Simulation summary

[r²SCAN] Rb2CoI4 in P21/m: average volume per atom = 44.2 Å^3/atom [experimental value: volume 43.51 Å³/atom (diffraction)]
[r²SCAN] zinc-blende AlAs in F-43m: mass density = 3.70 g/cm3, signed distance to the hull of all other phases (positive above) = -626 meV/atom, E_coh = 3.86 eV/atom [experimental value: density 3.72 g/cm³, cohesive energy 178 kcal/mol, or 3.86 eV per atom]